DFT results

PBE predicts that rock-salt lanthanum monosulfide (-1% (001) biaxial strain) has a minimum optical phonon frequency ω_min at the Γ point (imaginary modes negative) of 249.9 cm⁻¹.
LDA predicts that NaO₄I in I4₁/a (uniaxial strain ∥ [110]: -1.2%) has a strain energy of 0.403 meV/atom and a uniaxial stress σ (positive in tension) of -0.766 GPa.
PET-OMAD-S (machine-learned potential) gives Pb₂CGe in P4̄m2 a GH of 19.50 GPa, an E_Hill of 52.57 GPa, an elastic modulus C11 of 85.10 GPa, an elastic modulus C12 of 39.49 GPa, an elastic modulus C13 of 48.46 GPa and an elastic modulus C33 of 76.49 GPa.
r2SCAN predicts that body-centered cubic magnesium has an average volume per atom of 22 Å³ per atom. Measurements on Mg (P63/mmc) find a volume of 23.79 Å³/atom (diffraction).
r2SCAN+rVV10 predicts that TaVO₄ in P4̄2₁m (FM spin arrangement) has a max. atomic spin moment ms of 1.790 Bohr magnetons.
PET-OMat-S (machine-learned potential) gives MgZn₂O₃ in Cm (+0.8% (001) biaxial strain) a strain energy of 1.046 meV/atom and a mean in-plane stress σ∥ (positive = tensile) of 1.649 GPa.
PET-OMat-S (machine-learned potential) gives CoBi₂GeO₆ in R3 a bulk modulus K of 97 GPa.
TPSS gives Mg4TiSiO8 in P3m1 a hole conductivity effective mass (directional harmonic mean) of 2.971 m0.
HSE06 predicts that lithium orthoniobate (Li₃NbO₄) in Pnma (cell parameters taken from Li₃VO₄) has a calculated lowest direct band-gap energy E_dir of 7.014 eV.
PBE predicts that Pb₂CuTlO₅ in P4/mmm has an average volume per atom of 14 Å³ per atom.
PBE gives ZrMoSi₄ in P2 (uniaxial strain ∥ [001]: +0.8%) a cell length a of 4.807 Å, a b of 6.637 Å, a unit-cell edge length c of 8.521 Å, a density of 5.488 g/cm^3, an average nearest-neighbor distance ⟨dNN⟩ of 2.578 Å and a shortest Zr nearest-neighbour distance of 2.646 Å.
r2SCAN predicts that NaLaZr₂O₆ in Imm2 has an average volume per atom of 14 Å³ per atom.
r2SCAN gives TiSiO4 in Cmmm (-2% biaxial strain in the (001) plane) a strain energy of 12.18 meV/atom and a mean in-plane stress σ∥ (positive = tensile) of -10.54 GPa.
PBE gives CdInAlO₄ in R3m (pressure: 6 GPa) a volumetric strain of -3.709 %.
HSE06 predicts that 15R-zinc sulfide in R3m (initial symmetry R3m, configuration 2) has a calculated lowest direct band-gap energy E_dir of 3.424 eV. Measurements on ZnS (zincblende, F-43m) find a band gap of 3.7 eV (300 K).
PBE predicts that Sc3B5N8 in C2 has an average volume per atom of 10 Å³ per atom.
r2SCAN gives antifluorite magnesium germanide a bulk modulus K of 57 GPa. In experiments on it, the bulk modulus is 54.6 GPa (Voigt average from measured stiffnesses).
r2SCAN gives an ultrathin sheet of Hf₂Ti₂S₄TeSe₃ (ε = +1.5% along the shortest lattice translation, zero transverse strain) a strain energy of 1.712 meV/atom and a uniaxial membrane stress (negative in compression) of 1.056 N/m.
LDA predicts that W3Mo3Co7 in R3m has an average volume per atom of 12 Å³ per atom.
PBEsol gives AlSb in F-43m (+4.5% biaxial strain in the (111) plane, other dimensions held) (remark: doubtful) an εs of 16. Measurements on unstrained AlSb (F-43m) find a static permittivity of 12.04.
PET-OMat-S+D3(BJ) (machine-learned potential) gives TiNiGe in Pnma (at 3 GPa) an average volume per atom of 13 Å³ per atom.
PBE0 predicts that SnGe₄Si in P3m1 (-2.25% (112̄0) biaxial strain) has a calculated band gap of 0.0 eV.
PBEsol gives CsSnBr₂I in Amm2 (remark: doubtful: the gap is so narrow that the bands may be crossed or inverted) a calculated band gap of 0.0 eV. In experiments on CsSnBr2I (phase not stated), the optical gap is 1.65 eV (Tauc plot).
PBEsol predicts that HgZn₃Se₄ in Cm has an electron band mass of 0.06 m0.
PBEsol gives Ba₂SbNbO₆ in P4/mmm an average volume per atom of 15 Å³ per atom.
LDA predicts that ZrW₂TiSi₄ in Pmm2 (-0.5% (100) biaxial strain) has a largest Zr–ligand distance in the first coordination shell of 2.989 Å and an out-of-plane strain ε⊥ for the (100) orientation of 0.488 %.
PET-MAD-S 1.6 (machine-learned potential) predicts that HfZrO4 in Cmmm (at 4 GPa) has an average volume per atom of 12 Å³ per atom.
GLLB-SC predicts that defect chalcopyrite CdGa2Se4 in I-4 has a hole conductivity effective mass (directional harmonic mean) of 0.392 m0.
r2SCAN gives hexagonal cadmium selenide (-1.2% (0001) biaxial strain) (remark: without LO-TO splitting) a highest optical phonon frequency at Γ of 187 cm⁻¹.
AM05 gives CuZn4O5 in I-4m2 a magnetization M of 0.0 μB/atom.
PET-OMat-S (machine-learned potential) predicts that Hf₃TiN₄ in Pm3̄m has an average volume per atom of 11 Å³ per atom.
r2SCAN+D3(BJ) predicts that Ga₄SeS₃ in P3m1 has an average volume per atom of 22 Å³ per atom.